First-principles data

Within WC, Na4 O6 Sn1 Ti1 (C2, #5) (remark: doubtful: it includes the strain energy of another functional's geometry) is found to have an energy of mixing from Na2TiO3 and Na2SnO3 in the C2/c structure of 25.69 meV/atom.
The (110) surface of Al (Fm-3m) (11.4 Å film) was studied in vdW-DF-cx, where its density of states within about 0.2 eV of the Fermi level equals 0.464 states/eV per atom.
Within DFT (PBEsol), the (001) surface of orthorhombic NaO4Cl (Cmcm) (14.2 Å film) is found to have an electron affinity of 2.13 eV.
Within r2SCAN meta-GGA, a neutral O interstitial in Cr2Se3 (R-3) (30-atom cell) (remark: doubtful: the average over energy may be far from the value at the Fermi level itself, and can even change the other way) is found to have a density of states within about 0.4 eV of the Fermi level of 0.103 states/eV per atom.
Hf1 Se2 Te2 Zr1 (Cm, #8) was studied in DFT-LDA, where its density of states within about 0.2 eV of the Fermi level equals 0.225 states/eV per atom.
Within r2SCAN+D3(BJ), Mo1 S2 Te2 W1 (Cm, #8) is found to have an energy of formation of -0.55 eV/atom.
A neutral Li interstitial in KSnAs (P63mc) (24-atom cell, from the pure elements) was studied in MACE-MPA-0 (machine-learned potential), where its defect formation energy equals 0.20 eV.
As2 Ca1 Co2 (I4/mmm, #139) was studied in DFT (PBE), where its density of states within about 0.2 eV of the Fermi level equals 0.552 states/eV per atom, its spin polarisation near the Fermi level equals 21.32 % and its largest spin moment on one atom equals 0.655 μB. Experimentally, it has an ordered moment of 0.37 μB (for Co, 10 K, saturation magnetisation).
Within HSE06@PBE, a two-dimensional crystal of Bi2 S1 Sb2 Se5 is found to have an electron affinity of 4.88 eV.
ordered HfGe₀.₅Si₁.₅ (C2, #5) was studied in DFT (PBEsol), where its shortest distance between two atoms equals 2.616 Å.
hexagonal perovskite RbNiCl₃ was studied in HSE06 hybrid DFT, where its net moment equals 0.40 μB/atom.
Within DFT-LDA, the zinc-blende MgO(110) surface (6.4 Å film) is found to have a surface energy of 1.59 J/m2. As measured, MgO (Fm-3m) has a mean surface energy of 1 J/m² (298 K, in vacuum or inert gas).
Within HSE06@PBE, a two-dimensional crystal of S1 Se1 W1 (Cm, #8) (1 layer) (remark: doubtful) is found to have an electron affinity of 3.33 eV.
Within DFT (PBEsol), the Al2 As3 Ga1(112̄0) surface (P3m1, #156) (8.0 Å film) is found to have a mean distance to the nearest neighbour of 2.434 Å, a distance between the film's outermost nuclei of 6.529 Å and a shortest distance between two atoms of 2.421 Å.
Within r2SCAN+D3(BJ), a two-dimensional crystal of P1 S3 Zn1 (C2/m, #12) (1 layer) is found to have an ionization energy of 6.32 eV.
Within optB88-vdW, a two-dimensional crystal of α-GeSe (Pnma, #62) (3 layers) is found to have a calculated band gap of 0.94 eV. In the lab, GeSe (Pnma) shows a band gap of 1.26 eV (nanostructure, 4 layers, diffuse reflectance).